Measurements on MgO (magnesia, Fm-3m) find a band gap of 7.8 eV.
Task: estimate the r²SCAN result for MgO (space group #156).
Answer: computed smallest direct gap 4.301 eV

Task: estimate the HSE result for InGaAlSb3 (space group Imm2).
Answer: computed smallest direct gap 0.910 eV

Task: estimate the B1WC result for beta-Al2TiO5 (space group #63) (uniaxial [010] strain of +2.4%).
Answer: computed smallest direct gap 4.793 eV

Q: What does r²SCAN0+SOC give for ordered Hf0.5Ti0.5SiO4 (space group #119)?
A: The computed smallest direct gap is 5.554 eV.

Q: What does HSE give for Ca6Se3TeS2 (space group #12)?
A: The computed smallest direct gap is 2.852 eV.

Experimentally, unstrained Bi2O3 (β, tetragonal, P-421c) has a band gap of 2.58 eV.
Task: estimate the r²SCANh+SOC result for HP-Bi2O3 (space group #159) (+1.6% (10-10) biaxial strain).
Answer: computed smallest direct gap 2.724 eV, energy relative to the unstrained cell 2.224 meV/atom and mean in-plane stress, positive in tension 1.296 GPa

Task: estimate the HSE result for CuInAl3GaO8 (space group #160) (-0.5% (0001) biaxial strain).
Answer: computed smallest direct gap 1.506 eV, energy relative to the unstrained cell 0.544 meV/atom and mean in-plane stress, positive in tension -1.730 GPa

Q: What does DD-r²SCANH give for K2BeGeTe4 (space group #82) (+2% (001) biaxial strain)?
A: The computed smallest direct gap is 2.337 eV.

In experiments on Cd0.25Zn0.75O (alloy, P63mc), the band gap is 2.46 eV (film, near-band-edge luminescence).
Q: What does r²SCANh give for ordered Cd0.25Zn0.75O (space group #115) (uniaxial [001] strain of -0.5%)?
A: The computed smallest direct gap is 1.503 eV.

Q: What does HSE give for HfSnO4 (space group #13)?
A: The computed smallest direct gap is 5.221 eV.

Task: estimate the optB88-vdW result for Ge2SSe3 (space group C2).
Answer: computed smallest direct gap 1.913 eV

Q: What does r²SCAN+rVV10 give for C2F6O3 (space group #2) (P = 6 GPa)?
A: The computed smallest direct gap is 5.594 eV.

Task: estimate the vdW-DF-cx result for ScIn2AlN4 (space group R-3m).
Answer: computed smallest direct gap 1.621 eV

Q: What does r²SCAN give for SbSeO (space group #139) (at the lattice parameters of BiSeO) (remark: doubtful: the gap is so narrow that the bands may be crossed or inverted)?
A: The computed smallest direct gap is 0.506 eV.

Task: estimate the vdW-DF-cx result for Rb2ZnCl4 (space group #139) (at the lattice parameters of Rb2CdCl4).
Answer: computed smallest direct gap 3.677 eV

Task: estimate the TASK result for Sc2InYN4 (space group #99).
Answer: computed smallest direct gap 1.252 eV